Computed values

When CaMg4Y (P-6m2) (-0.8% biaxial strain in the (0001) plane) is calculated with r²SCAN (remark: doubtful: it includes the strain energy of another functional's geometry), the elastic strain energy is 2.511 meV atom⁻¹.
When Ca₂TeSe (P4/mmm) is calculated with PBEsol, the formation energy from the elements is -1.81 eV atom⁻¹.
We ran PBEsol on PbSi₂C₃ (P6₃mc) (biaxially strained by -1.5% in the (11-20) plane) (remark: doubtful: the gap is so narrow that the bands may be inverted) and found that its CBM effective mass is 0.50 m_0.
When an isolated sheet of bismuth scandium telluride (BiScTe₃) is calculated with rSCAN (remark: doubtful), the ionisation energy is 4.59 eV.
When AlCu intermetallic (Pm-3m) (using the TiCu cell parameters) is calculated with PBEsol, the average DOS within approximately ±0.2 eV of the Fermi level is 0.364 states/eV per atom, the Fermi velocity averaged over the Fermi surface is 9.273 10⁵ m/s, the elastic stiffness coefficient c11 is 67.87 GPa, the elastic stiffness coefficient c12 is 95.33 GPa and the elastic stiffness coefficient c44 is 29.48 GPa.
We ran GW (G0W0@PBE) on Ga₃AlPAs₃ (Amm2) and found that its computed Eg (direct) is 1.425 eV.
When scandium indium aluminum nitride (Sc₂InAl₂N₅) (Immm) (pressure: 4.5 GPa) is calculated with PBEsol, the average volume per atom is 10.3 A^3/atom.
When hcp Ir (P63/mmc) is calculated with PBEsol, the frequency of the lowest Γ-point optical mode (negative values denote imaginary frequencies) is 126.5 cm^-1.
When NiAs-type PtPb (biaxially strained by +0.5% in the (10-10) plane) is calculated with PBEsol, the cell parameter along the c axis is 5.493 Å, the density is 15.26 g/cm3, the nearest-neighbor distance averaged over all atoms is 2.788 Å, the minimum first-shell distance around Pt is 2.746 Å, the largest Pt–ligand distance in the first coordination shell is 2.833 Å and the strain along the (10-10) plane normal is -0.622 %. When unstrained PtPb (P63/mmc) is measured, a = 4.26, c = 5.47 Å (diffraction).
We ran PBE on niobium arsenide (NbAs) (I4₁md) (+2.4% biaxial (001) strain at constant perpendicular cell length) (remark: without LO-TO splitting) and found that its ω_max(Γ) is 240 cm^-1. In experiments on unstrained NbAs (body-centred tetragonal, non-centrosymmetric (C4v), I41md), the highest zone-centre phonon is 275 cm⁻¹ (single crystal, 300 K, Raman spectroscopy).
We ran PBEsol on Ge₃Si₅ (Amm2) (+2% biaxial (100) strain at constant perpendicular cell length) and found that its nearest-neighbor distance averaged over all atoms is 2.402 Å, its minimum first-shell distance around Ge is 2.412 Å and its largest Ge–ligand distance in the first coordination shell is 2.474 Å.
We ran MACE-MPA-0 (machine-learned potential) on Eu2AgCuAs2 (P-6m2) and found that its elastic stiffness coefficient c44 is 27.39 GPa, its Poisson's ratio νH in the Hill approximation is 0.278, its longitudinal wave velocity of the polycrystalline aggregate is 3.542 km/s, its transverse sound velocity vt of the polycrystalline aggregate is 1.963 km/s and its Debye temperature derived from elastic moduli is 228.7 K.
We ran PET-OMat-S (machine-learned potential) on iridium palladium nickel silicide (IrPd₂NiSi₄) (Pm) and found that its formation energy from the elements is -0.56 eV atom⁻¹.
When TiSSe (R3m) is calculated with PBE+D3(BJ), the formation energy from the elements is -1.14 eV atom⁻¹.
When Ba2TiPbO6 (Amm2) (+2.4% biaxial strain in the (100) plane) is calculated with PBEsol, the harmonic mean of the directional hole effective masses is 1.296 m_0, the elastic strain energy is 7.325 meV atom⁻¹ and the mean in-plane stress σ∥ (positive = tensile) is 3.429 GPa.
We ran r²SCAN on aluminum gallium nitride (AlGaN₂) (P3m1) (pressure: 3 GPa) and found that its average volume per atom is 10.8 A^3/atom.
When NiPd intermetallic (P-3m1) (-0.75% uniaxial deformation along [1-100]) is calculated with PBE, the average volume per atom is 13.4 A^3/atom.
We ran SevenNet-l3i5 (machine-learned potential) on RuNiAl₄ intermetallic (R-3m) and found that its average volume per atom is 16.0 A^3/atom.
When tin silicide (SnSi₅) (P3m1) (using the GeSi₅ cell parameters) is calculated with PET-OMAD-S (machine-learned potential), the elastic stiffness coefficient c44 is 30.69 GPa.
We ran PBEsol on RhAuPb₄ intermetallic (I422) and found that its length of lattice vector a is 6.957 Å, its cell parameter along the c axis is 5.788 Å, its density is 13.38 g/cm3 and its nearest-neighbor distance averaged over all atoms is 2.956 Å.
We ran MACE-MPA-0 (machine-learned potential) on scandium indium gallium sulfide (Sc₂InGaS₆) (P-6m2) and found that its bulk modulus B0 is 77 GPa.
When hafnium zirconium niobium oxide (HfZrNb₂O₈) (Amm2) (+2% biaxial (001) strain at constant perpendicular cell length) is calculated with PET-MAD-S 1.6 (machine-learned potential), the elastic strain energy is 16.17 meV atom⁻¹ and the mean in-plane stress σ∥ (positive = tensile) is 11.66 GPa.
We ran optB86b-vdW on GeSiCSn (R3m) and found that its average DOS within approximately ±0.2 eV of the Fermi level is 0.389 states/eV per atom and its Fermi velocity averaged over the Fermi surface is 7.811 10⁵ m/s.
We ran PBEsol on Ba2BiTaO6 (R-3) (-3% biaxial strain in the (10-10) plane) and found that its cell parameter along the c axis is 14.21 Å, its density is 8.323 g/cm3, its nearest-neighbor distance averaged over all atoms is 2.158 Å, its minimum first-shell distance around Ta is 1.979 Å, its largest Ta–ligand distance in the first coordination shell is 1.997 Å and its strain along the (10-10) plane normal is 2.893 %.
When Ta₂MoCd intermetallic (Fm-3m) is calculated with PBEsol, the density is 13.66 g/cm3, the nearest-neighbor distance averaged over all atoms is 2.824 Å, the length of lattice vector a is 6.521 Å and the avg. NN distance at the Cd site (8 neighbors) is 2.824 Å.
We ran r²SCAN on barium iron oxide (Ba₂FeO₃) (C2/c) and found that its largest local magnetic moment (spin contribution) is 3.430 Bohr magnetons.
We ran PBEsol on Ti2NbN3 (P-3m1) and found that its average volume per atom is 9.7 A^3/atom.
We ran LDA on titanium vanadium tungsten nitride (TiVWN₃) (P3m1) (remark: doubtful: it includes the strain energy of another functional's geometry) and found that its formation energy from the elements is -1.29 eV atom⁻¹.
We ran PBE on Cr₃MnGaAl intermetallic (P4mm) and found that its average volume per atom is 12.4 A^3/atom.
When PbGe₂C (P3m1) is calculated with LDA, the frequency of the lowest Γ-point optical mode (negative values denote imaginary frequencies) is 39.75 cm^-1.
We ran PET-OMat-S (machine-learned potential) on strontium zirconium tin sulfide (Sr₂ZrSnS₆) (P-3m1) (pressure: 4.5 GPa) and found that its average volume per atom is 23.0 A^3/atom.
We ran r²SCAN on niobium titanium molybdenum nitride (NbTiMoN₃) (Amm2) and found that its length of lattice vector a is 2.806 Å, its unit-cell parameter b is 2.910 Å, its cell parameter along the c axis is 14.98 Å, its density is 7.568 g/cm3, its nearest-neighbor distance averaged over all atoms is 2.171 Å and its minimum first-shell distance around Nb is 2.184 Å.